crystal	space group	system	theory	remark	result	experiment
Ca2CoAg	P4/mmm	-	GGA-PBEsol	-	lattice constant a 3.441 Å; lattice constant c 7.212 Å; density 4.801 g/cm³; mean distance to the nearest neighbour 2.978 Å	-
Nb4BPTe2	P-3m1	-	DFT-LDA	-	density of states within about 0.2 eV of the Fermi level 0.576 states/eV per atom	-
GaAl2Sb3	P3m1	(10-10) biaxial strain, ε = +2.4%	GGA-PBE	-	lowest optical phonon at the zone centre (negative if imaginary) 48.86 cm⁻¹	-
SrZrO3	Pnma	-	HSE06@PBE	-	calculated smallest direct gap 5.645 eV	-
TaMnB4	R3m	-	GGA-PBE	-	net moment 0.23 μB/atom	-
GaAlP2	P-4m2	-	GGA-PBE	-	volume 20.9 Å³/atom	-
LaPt2Si	R-3m	-	PET-OMat-S (machine-learned potential)	-	shear modulus (Hill average) 31.50 GPa; Young's modulus (Hill average) 86.75 GPa; elastic constant C11 188.1 GPa; elastic constant C12 108.8 GPa; elastic constant C13 81.60 GPa; elastic constant C33 152.9 GPa	-
rock salt tantalum carbide	-	-	GGA-PBE	-	density of states within about 0.2 eV of the Fermi level 0.323 states/eV per atom; mean Fermi velocity 9.422 10⁵ m/s	-
NbW2Si6	C222	+1% uniaxial deformation along [100]	PET-OMAD-S (machine-learned potential)	-	volume 13.7 Å³/atom	-
ordered Cd0.75Zn0.25O	P-6m2	-	r2SCAN meta-GGA	-	energy of formation -1.24 eV/atom	-
fcc Fe	Fm-3m	-	GGA-PBEsol	not the ground state	density of states within about 0.2 eV of the Fermi level 1.636 states/eV per atom; mean Fermi velocity 3.776 10⁵ m/s; spin polarisation near the Fermi level -8.20 %; largest spin moment on one atom 0.397 μB	ordered moment = 0.7 μB (γ, for Fe, neutron diffraction)
Pb2CdSe3	P-3m1	-	WC	doubtful	mean electron mass 0.22 m_e	-
nitratine (sodium nitrate)	R-3c	-	DFT-LDA	-	volume 11.1 Å³/atom	volume = 12.28 Å³/atom (diffraction)
CuFeRh2F12	P-1	-	GGA-PBE	-	lattice constant a 5.118 Å; lattice constant b 5.426 Å; lattice constant c 8.849 Å; density 4.455 g/cm³; mean distance to the nearest neighbour 1.956 Å	-
Cr3Ge	Pm-3n	-	GGA-PBE	-	density of states within about 0.2 eV of the Fermi level 0.742 states/eV per atom	-
AuInSe2	-	atomically thin sheet	GGA-PBE	-	electron affinity 4.46 eV	-